We ran GGA-PBEsol on cesium hexafluoroarsenate (space group #148) and found that its mass density is 3.894 g/cm^3, its nearest-neighbor distance averaged over all atoms is 1.932 Å, its lattice constant c is 7.878 Å and its average of the 12 shortest interatomic distances from the Cs site is 3.181 Å. Experiment gives it c = 8.05 Å (single crystal, single-crystal X-ray diffraction). We ran GGA-PBEsol on rock-salt cadmium telluride (space group #225) and found that its mass density is 7.380 g/cm^3, its nearest-neighbor distance averaged over all atoms is 3.000 Å, its lattice parameter a is 6.000 Å and its average of the 6 shortest interatomic distances from the Te site is 3.000 Å. In experiments on CdTe (F-43m), the density is 5.86 g/cm³ (300 K). We ran r²SCAN on Ca2ZrSnO6 (space group #87) and found that its mass density is 4.961 g/cm^3, its nearest-neighbor distance averaged over all atoms is 2.133 Å, its lattice parameter a is 5.627 Å, its lattice constant c is 8.162 Å and its average of the 12 shortest interatomic distances from the Ca site is 2.858 Å. When Li2Ta2P3Cl3 (space group #38) is calculated with GGA-PBE, the mass density is 5.114 g/cm^3, the nearest-neighbor distance averaged over all atoms is 2.533 Å, the lattice parameter a is 8.146 Å, the b lattice parameter is 3.270 Å, the lattice constant c is 14.02 Å and the average of the 4 shortest interatomic distances from the Li site is 2.538 Å. We ran GGA-PBEsol on Rb4GeS4 (space group #215) (biaxially strained by -1.5% in the (001) plane) and found that its mass density is 3.260 g/cm^3, its nearest-neighbor distance averaged over all atoms is 2.686 Å, its shortest Ge nearest-neighbour distance is 2.243 Å, its maximum distance from Ge to its first-shell neighbors is 2.243 Å and its strain along the (001) plane normal is 0.825 %. We ran GGA-PBEsol on ZrZn2Ge (space group P4/mmm) and found that its mass density is 7.602 g/cm^3, its nearest-neighbor distance averaged over all atoms is 2.779 Å, its lattice parameter a is 3.930 Å, its lattice constant c is 4.167 Å and its average of the 12 shortest interatomic distances from the Zr site is 2.836 Å. We ran PBE+D3(BJ) on ordered AuGaS1.5Se0.5 (space group #156) and found that its mass density is 6.793 g/cm^3, its nearest-neighbor distance averaged over all atoms is 2.496 Å, its lattice parameter a is 4.307 Å, its lattice constant c is 10.78 Å and its average of the 4 shortest interatomic distances from the Au site is 2.500 Å. We ran GGA-PBE on nickel dioxide (space group #227) (biaxially strained by -1% in the (001) plane) and found that its mass density is 4.782 g/cm^3, its nearest-neighbor distance averaged over all atoms is 1.881 Å, its shortest O nearest-neighbour distance is 1.881 Å, its maximum distance from O to its first-shell neighbors is 1.889 Å and its strain along the (001) plane normal is 1.008 %. When AuSbS2 (space group #15) is calculated with GGA-PBE, the mass density is 5.254 g/cm^3, the nearest-neighbor distance averaged over all atoms is 2.382 Å, the lattice parameter a is 16.50 Å, the b lattice parameter is 4.674 Å, the lattice constant c is 12.64 Å and the angle β between the conventional lattice vectors a and c is 96.81 °. We ran GGA-PBE on indium (space group #221) and found that its mass density is 6.595 g/cm^3, its nearest-neighbor distance averaged over all atoms is 3.069 Å, its lattice parameter a is 3.069 Å and its average of the 6 shortest interatomic distances from the In site is 3.069 Å. When In (distorted fcc, I4/mmm) is measured, the density is 7.3 g/cm³. When SnGeScSb3Te8 (space group #6) is calculated with r²SCAN, the mass density is 5.992 g/cm^3, the nearest-neighbor distance averaged over all atoms is 2.924 Å, the lattice parameter a is 7.391 Å, the b lattice parameter is 4.271 Å, the lattice constant c is 14.47 Å and the angle β between the conventional lattice vectors a and c is 100.3 °. When Rb4TiPtBr12 (space group #164) is calculated with GGA-PBEsol, the mass density is 4.439 g/cm^3, the nearest-neighbor distance averaged over all atoms is 2.725 Å, the lattice parameter a is 7.261 Å, the lattice constant c is 12.65 Å and the Br-site bond distance averaged over the first neighbor shell is 2.491 Å. We ran r²SCAN on indium(III) nitride (space group #187) and found that its mass density is 8.188 g/cm^3, its nearest-neighbor distance averaged over all atoms is 2.361 Å, its lattice parameter a is 3.216 Å, its lattice constant c is 2.916 Å and its shortest In nearest-neighbor distance is 2.361 Å. Experiment gives InN (wurtzite, P63mc) a density of 6.88 g/cm³ (300 K). When tetragonal rutile vanadium dioxide is calculated with GGA-PBE, the mass density is 4.619 g/cm^3, the nearest-neighbor distance averaged over all atoms is 1.922 Å, the lattice parameter a is 4.584 Å, the lattice constant c is 2.838 Å and the shortest V nearest-neighbor distance is 1.922 Å. Experimentally, VO2 (P42/mnm) has a density of 4.65 g/cm³ (tetragonal, theoretical density) and a = 4.53, c = 2.869 Å (rutile, high-temperature tetragonal phase). When Sr2TiSnO6 (space group #123) is calculated with GGA-PBEsol, the mass density is 5.752 g/cm^3, the nearest-neighbor distance averaged over all atoms is 2.123 Å, the lattice parameter a is 3.989 Å, the lattice constant c is 7.943 Å and the Sr-site bond distance averaged over the first neighbor shell is 2.806 Å. We ran GGA-PBE on PdNi (space group R-3m) (started as CuPt type) and found that its mass density is 10.28 g/cm^3, its nearest-neighbor distance averaged over all atoms is 2.629 Å, its lattice parameter a is 2.697 Å, its lattice constant c is 12.71 Å and its shortest Pd nearest-neighbor distance is 2.629 Å.